Simulation summary

## orthorhombic UNiSi2 (space group Cmcm)
DFT (r2SCAN) results
mean atomic volume: 16 Å3/atom

## tetragonal NiRhAs (space group P4/nmm)
DFT (r2SCAN) results
mean atomic volume: 13 Å3/atom
observed: volume = 12.93 Å³/atom (diffraction)

## rhombohedral Cs3Co2H9 (space group R3m)
DFT (r2SCAN) results
mean atomic volume: 17 Å3/atom

## GaCrTe3 (space group R3m)
r2SCAN+rVV10 results
mean atomic volume: 29 Å3/atom

## orthorhombic LiAlC (space group Pnma)
DFT (r2SCAN) results
mean atomic volume: 10 Å3/atom

## rhombohedral Na2AuH3 (space group R-3m)
DFT (r2SCAN) results
mean atomic volume: 14 Å3/atom

## cubic ordered Tm3In0.5Al0.5 (space group Fm-3m)
DFT (r2SCAN) results
mean atomic volume: 26 Å3/atom

## rhombohedral KNi2S3 (space group R-3m)
r2SCAN+rVV10 results
mean atomic volume: 20 Å3/atom

## Cs2AgHgCl6 (space group I4/mmm)
r2SCAN+rVV10 results
mean atomic volume: 29 Å3/atom

## trigonal Na2Al2Ti3O9 (space group P-3m1)
DFT (r2SCAN) results
mean atomic volume: 12 Å3/atom

## orthorhombic CsCuCd2Te3 (space group P2221)
r2SCAN+rVV10 results
mean atomic volume: 34 Å3/atom

## K2Mn3S4 (space group P2/c)
DFT (PBE) results
mean atomic volume: 23 Å3/atom

## orthorhombic Cs2KOsO6 (space group Cmcm)
DFT (r2SCAN) results
mean atomic volume: 19 Å3/atom

## tetragonal Ti4FeGeSb2 (space group I4/mcm), no spin
DFT (r2SCAN) results
mean atomic volume: 17 Å3/atom

## tetragonal Ti3Fe4Al (space group I4/mmm)
DFT (r2SCAN) results
mean atomic volume: 12 Å3/atom

## orthorhombic MgAl2SiAs4 (space group Pmn21)
DFT (r2SCAN) results
mean atomic volume: 23 Å3/atom

## tetragonal Fe3Cr8S16 (space group I-42d)
DFT (r2SCAN) results
mean atomic volume: 18 Å3/atom

## zinc-blende burnt lime
DFT (r2SCAN) results
mean atomic volume: 18 Å3/atom
observed: CaO (Fm-3m): volume = 13.97 Å³/atom (293 K, diffraction)

## trigonal Rb5Tl2In2I9 (space group P-3m1)
DFT (r2SCAN) results
mean atomic volume: 47 Å3/atom

## SmPdTl (space group P-62m)
DFT (PBEsol) results
mean atomic volume: 22 Å3/atom
observed: volume = 22.42 Å³/atom (diffraction)

## monoclinic (ClO2)RuF6 (space group P2/c)
r2SCAN+rVV10 results
mean atomic volume: 14 Å3/atom

## cubic Na2TaSbO6 (space group Fm-3m)
DFT (PBE) results
mean atomic volume: 12 Å3/atom

## trigonal CsCd4S4Br (space group P3m1)
hybrid DFT (HSE06) results
mean atomic volume: 29 Å3/atom

## monoclinic LiGeTaO5 (space group C2/c)
DFT (PBE) results
mean atomic volume: 13 Å3/atom
observed: volume = 12.59 Å³/atom (diffraction)